Compound	Space group	System	Functional	Remark	Result	experiment
SrPtTeO6	P312	-4.5% biaxial strain in the (0001) plane	vdW-DF3-opt1	-	ΔE vs. the undeformed cell 48.25 meV/atom; avg. in-plane stress (+ = tension) -12.12 GPa	-
Zn3PdAg	C2/c, monoclinic	-	PET-OMat-S (machine-learned potential)	-	mean atomic volume 15.3 Å³ per atom	-
Sr2Sb2O2S3	C2/m	-1.2% biaxial strain in the (001) plane	HSE06 hybrid DFT	-	theoretical band gap 1.69 eV	unstrained Sr2Sb2O2S3 (P21/c): band gap = 2.44 eV (powder, diffuse reflectance)
TlHI2	C2/c	-	r²SCAN+rVV10	-	mean atomic volume 36.5 Å³ per atom	-
InAl2BP4	R3m, rhombohedral	-	DFT-LDA	-	formation energy -0.23 eV atom⁻¹	-
BaPbNb2O6	Fm-3m, cubic	at 7.5 GPa	r2SCAN meta-GGA	without LO-TO splitting	maximum zone-center phonon frequency (no LO-TO splitting) 754 cm-1	-
TaInSe2	P-6m2, hexagonal	-	GGA-PBEsol	-	density of states N(E) averaged over approximately E_F ± 0.2 eV 0.393 states/eV per atom; average Fermi velocity 4.614 10⁵ m/s; Drude ħω_p (rms average over x, y and z) 3.367 eV; Drude plasma frequency for light polarized in the basal plane 3.576 eV; c-axis Drude plasma frequency 2.901 eV; directionally averaged resistivity–mean free path product 24.64 10⁻¹⁶ Ω m²	-
GeC	R-3m, rhombohedral	(0001) biaxial strain, ε = -1%	PET-OMat-S (machine-learned potential)	-	ΔE vs. the undeformed cell 3.507 meV/atom; avg. in-plane stress (+ = tension) -4.631 GPa	-
Sc2GeSe	R-3m, rhombohedral	under +1.12% shear between [0001] and [1-100]	SevenNet-l3i5 (machine-learned potential)	without LO-TO splitting	maximum zone-center phonon frequency (no LO-TO splitting) 187 cm-1	-
ScAl5N6	P3m1, trigonal	(0001) biaxial strain, ε = +1.5%	GGA-PBEsol	-	lowest Γ-point phonon frequency excluding acoustic modes (imaginary reported as negative) 95.06 cm-1; average lattice thermal conductivity at 300 K 89.08 W/m-K; lattice thermal conductivity perpendicular to the c axis at 300 K 114.6 W/m-K; mean phonon thermal conductivity κ_ph at 300 K, excluding phonon-isotope scattering 89.15 W/m-K	-
RbRhS2	P-3m1	-	r2SCAN meta-GGA	-	harmonic mean of the directional hole effective masses 1.297 m_e	-
InAl3As4	P3m1, trigonal	-	rev-vdW-DF2	-	lowest Γ-point phonon frequency excluding acoustic modes (imaginary reported as negative) 42.72 cm-1	-
Ga2IBr3	Cm, monoclinic	-	rVV10	-	bulk modulus B 14 GPa	-
NaPS2	C2/c, monoclinic	-	revPBE0	-	theoretical band gap 2.88 eV	-
RbO2Cl	Cmcm, orthorhombic	(001) biaxial strain, ε = -1%	GGA-PBEsol	-	ΔE vs. the undeformed cell 0.472 meV/atom; avg. in-plane stress (+ = tension) -0.384 GPa	-
TiW2N3	R32	-	HSE06 hybrid DFT	-	density of states N(E) averaged over approximately E_F ± 0.4 eV 0.280 states/eV per atom	-
Cu2AuSbSe4	I-42m, tetragonal	-	LAK	doubtful: it includes the strain energy of another functional's geometry	energy of mixing ΔE_mix (reference states: Cu3SbSe4 and Au3SbSe4, both in space group I-42m) -0.483 meV/atom	-
Y2ScInN4	I4/mmm, tetragonal	-	PET-OMAD-S (machine-learned potential)	-	bulk modulus B 162 GPa	-
Cs2MoOBr5	I4mm	-3% biaxial strain in the (001) plane	N12-SX	-	theoretical band gap 2.10 eV	-
SiGeO4	Cc, monoclinic	-	HSE06 hybrid DFT	doubtful: two programs disagree under PBEsol	average nearest-neighbor distance 1.636 Å; average distance from Ge to its 4 nearest neighbors 1.730 Å; average distance from Si to its 4 nearest neighbors 1.617 Å	-
Cs2SrCaAs2	P-4m2, tetragonal	-	r2SCAN meta-GGA	-	lattice parameter a 5.333 Å; cell length c 8.300 Å; mass per unit volume 3.822 g/cm3; average nearest-neighbor distance 3.266 Å; average nearest-neighbor distance for cesium atoms 3.681 Å	-
YRhAuCu	Pmmm	-	vdW-DF3-opt2	-	density of states N(E) averaged over approximately E_F ± 0.2 eV 0.132 states/eV per atom	-
VBiO5	C2/c, monoclinic	at the lattice parameters of VSbO5	HISS	-	theoretical lowest direct band-gap energy E_dir 3.607 eV	-
Ta2InAl	I-4m2, tetragonal	-	rev-vdW-DF2	-	mean atomic volume 18.3 Å³ per atom	-